{"compound": "ZnBaBO3F", "space_group": "P-6", "system": "(11-20) plane strained biaxially by +1%", "method": "r²SCAN", "lowest zone-centre optic mode frequency (negative when imaginary) [1/cm]": 112.6, "ε_∞ (isotropic average)": 2.888, "directionally averaged long-wavelength refractive index": 1.700}
{"compound": "CuTlS", "space_group": "P4/nmm", "method": "rVV10", "mean atomic volume [A^3/atom]": 21.6}
{"compound": "GaIn3Se3S", "space_group": "R3m", "system": "strained +3% in shear between [1-100] and [0001]", "method": "r²SCAN+D3(BJ)", "remark": "without LO-TO splitting", "highest Γ-point phonon frequency [1/cm]": 278}
{"compound": "SrBaCl4", "space_group": "P4/mmm", "method": "r²SCAN50", "remark": "doubtful: it includes the strain energy of another functional's geometry", "energy relative to the composition-weighted average of SrCl2 and BaCl2 in their Fm-3m forms [meV atom⁻¹]": 8.285}
{"compound": "B4N2PAs", "space_group": "R3m", "system": "+0.8% uniaxial strain along [11-20]", "method": "SevenNet-l3i5 (machine-learned potential)", "elastic strain energy [meV atom⁻¹]": 0.269, "uniaxial stress (tension positive) [GPa]": 1.241}
{"compound": "ZnIn2S2Se2", "space_group": "P1", "system": "at 8 GPa", "method": "PET-OMat-S+D3(BJ) (machine-learned potential)", "mean atomic volume [A^3/atom]": 21.6}
{"compound": "AuPt5", "space_group": "P4/mmm", "system": "at p = 10 GPa", "method": "WC", "density of states within about 0.2 eV of the Fermi energy [states/eV per atom]": 1.448}
{"compound": "Ag4TeS7", "space_group": "P1", "system": "+3.6% biaxial strain in (001), no Poisson relaxation", "method": "PBEsol", "remark": "doubtful", "ε_∞ (isotropic average)": 8.740, "directionally averaged long-wavelength refractive index": 2.956}
{"compound": "PbHgSe2", "space_group": "P-4m2", "system": "(110) plane strained biaxially by +3%", "method": "PBEsol", "computed electronic band gap [eV]": 0.00}
{"compound": "Y2Ge2O7", "space_group": "P21/m", "method": "r²SCAN+D3(BJ)-ATM", "mean atomic volume [A^3/atom]": 13.6, "experiment": "Y2Ge2O7 (P43212): volume 13.01 Å³/atom (295 K, diffraction)"}
{"compound": "BiCa2Br", "space_group": "R-3m", "system": "in the Ca2BiI lattice", "method": "PBEsol+D3", "computed smallest valence-to-conduction band gap at the same k-point [eV]": 0.640}
{"compound": "Y3Sb2Te", "space_group": "P-3m1", "method": "SevenNet-0 (machine-learned potential)", "mean atomic volume [A^3/atom]": 30.0}